triclinic C$_{6}$H$_{12}$N$_{2}$O$_{8}$S$_{2}$ in P$\bar{1}$, No. 2
functional: r2SCAN+rVV10
average volume per atom: 9 A^3/atom
observed: volume = 9.62 Å³/atom (100 K, diffraction)

Nb2Mn4Al3C3 in C2/c
functional: r2SCAN
n(Nb 4d) per atom summed over filled states: 4.2
occupied Nb 4d band centre relative to E$_{F}$: -3.17 eV
n(Mn 3d) per atom summed over filled states: 5.7
occupied Mn 3d band centre relative to E$_{F}$: -2.75 eV
n(Al 3p) per atom summed over filled states: 2.4
occupied Al 3p band centre relative to E$_{F}$: -3.92 eV

Cu2InF6 in Pnnm
functional: r2SCAN
DOS effective mass m$_{d}$* of the conduction band: 12 m₀
effective density of states for electrons at room temperature: 1e+21 per cm³
gap to the next-higher conduction band in the same spin channel: 0.00 eV
energy of the opposite-spin conduction band minimum above the CBM: 0.57 eV
hole mass: 12 m₀
effective hole mass for density of states calculations: 10 m₀

Ba3CeS7 in Imm2
functional: r2SCAN+rVV10
energy separation between the two highest valence bands: 0.13 eV